DFT (PBEsol) predicts that the (110) surface of FeNiB (space group Fmmm) (5.3 Å film) has a mean density of states in a window of roughly ±0.2 eV centred on E_F of 0.766 states/eV per atom, a spin polarization near E_F of -36.46 % and a maximum atom-resolved spin moment of 2.770 Bohr magnetons.

DFT (r2SCAN) predicts that a Zr atom occupying a Nb lattice site in NbWC (space group P4/nmm) (1 in 8) has a substitutional energy of -0.9 eV.

DFT (r2SCAN) predicts that an ultrathin sheet of In2SbI (space group P63mc) (1 layer) (remark: doubtful) has an electron affinity χ of 3.7 eV.

DFT (r2SCAN) predicts that a neutral Te vacancy (next to 2 Bi and 1 Sb) in a sheet of BiSbSeTe2 (20-atom cell) (remark: doubtful) has an electron affinity χ of 4.3 eV.

DFT (r2SCAN) gives a F atom occupying an O lattice site (2-fold site) in palmierite-type Sr3P2O8 (3.12% F) a length of lattice vector a of 5.386 Å, a cell parameter along the c axis of 20.13 Å, an average nearest-neighbor distance at the doped site of 2.222 Å and a change in average atomic volume of 1.313 %.

DFT (PBEsol) predicts that a neutral C-on-N antisite in TaNbCN (space group P63mc) (under -0.8% of biaxial strain in the (0001) plane, 32-atom cell) has an average outward breathing displacement of the defect's nearest neighbours of -0.014 Å and a maximum host-atom displacement of 0.016 Å.

DFT (PBE) predicts that the (110) surface of LiRhAl2 (space group Fm-3m) (6.4 Å film) has a mean density of states in a window of roughly ±0.2 eV centred on E_F of 0.468 states/eV per atom.

WC gives L10 FePt (space group P4/mmm) (remark: doubtful: it includes the strain energy of another functional's geometry) an E_form of -0.2 eV/atom. Experimentally, FePt (P4/mmm) has a formation enthalpy of -0.238 eV per atom (give or take 0.02).

PBE0@PBE gives a (110)-oriented 3C-SiC surface (space group F-43m) (9.3 Å film, hydrogen-capped) an electron affinity χ of 2.5 eV.

AM05 gives the (100) surface of WP2 (space group C2/m) (11.1 Å film) an E_vac − E_F of 4.6 eV.

PBE+D3(BJ) gives a neutral S vacancy in HfSnSSe3 (space group P3m1) (24-atom cell) an average outward breathing displacement of the defect's nearest neighbours of 0.083 Å and a maximum host-atom displacement of 0.086 Å.

DFT (PBEsol) gives C substituting for N (site 2 of 3) in HfZr4N5 (space group C2/m) (1 in 15) a length of lattice vector a of 5.570 Å, a unit-cell edge length b of 16.10 Å, a cell parameter along the c axis of 3.216 Å, an average of the 6 shortest interatomic distances from the doping site of 2.266 Å and a change in average atomic volume of 0.554 %.

DFT (PBE) gives a (110)-oriented ordered chalcopyrite ZnSnP2 surface (7.9 Å film) an ionisation energy of 5.1 eV. Measurements on ZnSnP2 (I-42d) find an ionisation energy of 5.2 eV.

r2SCAN+D3(BJ) gives Al8Te3Se3S2 (space group Pm) an E_form of -0.7 eV/atom.

HSE03 gives an Al atom occupying a Ge lattice site (site 3 of 3) in Ge3Si3N8 (space group Pm) (16.7% Al) (remark: doubtful) a net μ_spin per cell of 1 Bohr magnetons.

HSE03 predicts that CdMg3Zn2Se6 (space group P3m1) has a theoretical band gap of 2.3 eV.

DFT (PBE) gives an Al atom occupying a Zn lattice site in CdZnSn2O6 (space group R3) (1 in 4) a length of lattice vector a of 5.484 Å, a cell parameter along the c axis of 14.53 Å, an average of the 3 shortest interatomic distances from the doping site of 1.948 Å and a change in average atomic volume of -0.954 %.

DFT (LDA) predicts that an ultrathin sheet of GeSSe (space group P3m1) (3 layers) has a cleaving energy of 0.2 J/m2.

DFT (PBEsol) gives AuCuSb2 (space group P-3m1) a length of lattice vector a of 4.289 Å, a cell parameter along the c axis of 5.243 Å, a density of 10.02 g/cm^3, an average nearest-neighbor distance of 2.684 Å and a smallest interatomic separation of 2.621 Å.

DFT (r2SCAN) gives Sn4S6TeSe (space group Cm) (remark: doubtful: it includes the strain energy of another functional's geometry) an E_form of -0.4 eV/atom.

DFT (PBE) gives the (010) surface of VMoGe4 (space group P21/m) (3.4 Å film) a mean density of states in a window of roughly ±0.2 eV centred on E_F of 1.261 states/eV per atom.

DFT (PBE) gives Hf2TiGeO8 (space group P2) a density of 6.583 g/cm^3, an average nearest-neighbor distance of 1.945 Å, a length of lattice vector a of 5.465 Å, a unit-cell edge length b of 5.478 Å, a cell parameter along the c axis of 5.775 Å and a cell angle beta (conventional cell) of 118.0 deg.

DFT (PBEsol) gives a (100)-oriented In2GaAs2Sb surface (space group Imm2) (8.6 Å film) an ionisation energy of 4.9 eV.

DFT (PBE) gives a (100)-oriented BaSrHfZrO6 surface (space group I-4) (11.7 Å film) an electron affinity χ of 2.1 eV.

PBE+D3 gives an ultrathin sheet of In2SeS (space group P3m1) (2 layers) a directionally averaged hole effective mass (harmonic mean) of 2.535 m0.

DFT (PBE) gives a (11-20)-oriented CuPt-ordered In2PAs surface (4.2 Å film) an electron affinity χ of 3.6 eV.

PET-OMat-S (machine-learned potential) predicts that PdAuSn8 (space group C222) has a volume per atom of 26 Å³ per atom.

DFT (PBE) gives Cr3Si-type Nb3Al a mean density of states in a window of roughly ±0.4 eV centred on E_F of 1.282 states/eV per atom.

DFT (r2SCAN) gives the neutral Fe self-interstitial in tetragonal Zr2Fe (24-atom cell) a maximum host-atom displacement of 0.264 Å.

DFT (PBEsol) predicts that a (010)-oriented Pt2GeSi surface (space group Pmc21) (6.0 Å film) has an E_vac − E_F of 4.8 eV.

PET-MAD-S 1.6 (machine-learned potential) gives Al3Pb (space group Pm-3m) a highest Γ-point phonon frequency of the simulation cell of 204.5 cm⁻¹.

vdW-DF-cx gives a (10-10)-oriented Li5Bi surface (space group R32) (9.1 Å film) an E_vac − E_F of 3.0 eV.